compound; space group; system; measured; theory; result
Se3Br2; C2/m; -; -; r2SCAN+D4; "calculated density 3.67 g cm⁻³; ΔE vs. competing phases 106 meV atom⁻¹"
K2TaNbO6; R3m; -; -; r²SCAN; net magnetic moment μ 0.00 Bohr magnetons per atom
RbNaIn2Te4; Pc; -; -; r²SCAN; net magnetic moment μ 0.00 Bohr magnetons per atom
Ba2Zn3As2O2; I4/mmm; -; -; HSE06; theoretical band gap 1.05 eV
Y2In3N5; Cmcm; -; -; r²SCAN; mean atomic volume 15.7 Å³ per atom
Li3Ca2Ni3N3; P-62m; -; -; r²SCAN; formation energy -0.53 eV atom⁻¹
AgAsS2; Cm; -; -; PBE; formation energy -0.06 eV atom⁻¹
Ag2MgO3; I-4m2; -; -; r²SCAN; mean atomic volume 13.7 Å³ per atom
CsCl-type CaO; -; -; CaO (Fm-3m): volume 13.94 Å³/atom (298 K, diffraction); r2SCAN0; mean atomic volume 12.1 Å³ per atom
ice IX (H2O); -; -; -; r²SCAN; net magnetic moment μ 0.00 Bohr magnetons per atom
alpha-Li2O; -; -; optical gap 6.6 eV (optical absorption); r2SCAN0; theoretical band gap 7.90 eV
K2NiF4; I4/mmm; transition: Néel; -; PBE force theorem, mean field; mean-field Néel temperature from the magnetic force theorem 533 K
Mg3VO4; Cmmm; -; -; r2SCAN+U; formation energy -2.81 eV atom⁻¹
Cr2O3F; Pc; -; -; r2SCAN+U; theoretical band gap 0.06 eV
MnTc(BO3)2; R-3; -; -; r2SCAN+U; calculated density 4.60 g cm⁻³
MoSCl; P-1; -; -; rev-vdW-DF2; "calculated density 4.66 g cm⁻³; ΔE vs. competing phases 39 meV atom⁻¹"
Tl2CdSnSe4; I-42m; -; band gap 1.32 eV (300 K, optical absorption); HSEsol; theoretical band gap 0.96 eV
KTaO3; R-3; -; KTaO3 (Pm-3m): volume 12.69 Å³/atom (298 K, diffraction); r²SCAN; mean atomic volume 15.2 Å³ per atom
B4CN4; Amm2; -; -; PBE; mean atomic volume 12.7 Å³ per atom
rhombohedral BaTiO3; R3m; -; BaTiO3 (perovskite): band gap 3.2 eV (approximate, undoped); r²SCAN; theoretical band gap 2.87 eV
BaTh2P2; I4/mmm; -; -; r²SCAN; formation energy -1.26 eV atom⁻¹
half-Heusler ZrNiSi; -; -; -; r²SCAN; mean atomic volume 16.2 Å³ per atom
MnGaF3; Cmcm; -; -; r2SCAN+U; "calculated density 3.94 g cm⁻³; ΔE vs. competing phases 186 meV atom⁻¹"
CuCl2; P42/mnm; -; "CuCl2 (C2/m): cohesive energy 2.85 eV per atom (heats of formation); CuCl2 (monoclinic, C2/m): density 3.4 g/cm³ (298 K)"; r2SCAN+rVV10; "calculated density 3.43 g cm⁻³; ΔE vs. competing phases 14 meV atom⁻¹; cohesion energy 3.04 eV atom⁻¹"
Hf2FeSi2; C2/m; -; -; r²SCAN; "largest local moment 1.52 μ_B; net magnetization 0.00 T; modulus of the electron spin polarization P(E_F) 0.0 %; energy change from FM to the most stable non-FM ordering -67 meV per magnetic atom"
Ti5Ge3C; P63/mcm; -; -; r²SCAN; mean atomic volume 14.4 Å³ per atom
CoMn3Te4; I-42m; -; -; r2SCAN+rVV10; "calculated density 5.45 g cm⁻³; cohesion energy 3.56 eV atom⁻¹"
Cr2V3Se6; R-3; -; -; r²SCAN; "largest local moment 3.04 μ_B; net magnetization 0.49 T; energy change from FM to the most stable non-FM ordering -84 meV per magnetic atom"
Na2GeTaO5F; Pc; -; -; r²SCAN; bulk modulus 114 GPa
RhO(OH); P21/m; -; -; r²SCAN; net magnetic moment μ 0.00 Bohr magnetons per atom
CrSeBr; I41md; -; -; PBE; theoretical band gap 0.96 eV
RaTcI6; R-3m; -; -; r2SCAN with spin-orbit coupling in second variation; r2SCAN m_orb at the site with the largest local moment 0.084 μ_B